Simulation summary

ordered PtTe0.375Se0.625 in Cm, #8 by SG4 (remark: doubtful: it includes the strain energy of another functional's geometry) → energy of mixing from PtTe and PtSe in the R-3m structure -1.362 meV/atom
SnPt2O6 in C2/m by SevenNet-l3i5+D3(BJ) (machine-learned potential) → lowest optical phonon at the zone centre (negative if imaginary) 63.70 cm⁻¹
VW3N4 in Imm2, (100) surface, 4.2 Å film by DFT-r2SCAN → work function 4.19 eV
LaNiAu2 (001) in Cmcm, #63, film thickness 15.0 Å by r2SCAN+rVV10 → density of states within about 0.2 eV of the Fermi level 0.456 states/eV per atom
GdHg (110) in Pm-3m, #221, film thickness 13.1 Å by DFT-HSE06 → computed band gap 0.00 eV
SrS in P63/mmc, #194 by DFT-PBEsol → volume 26.7 Å³ per atom; vs experiment: SrS (Fm-3m): volume 27.14 Å³/atom (diffraction)
InCrBF6 in P1, #1 by RS-DDH → computed widest gap near the Fermi level 5.456 eV, computed gap between filled and empty levels 5.456 eV, largest spin moment on one atom 3.698 μB
ScTaCo2Bi2 in Pmn21, #31 by r2SCAN+rVV10 → volume 18.7 Å³ per atom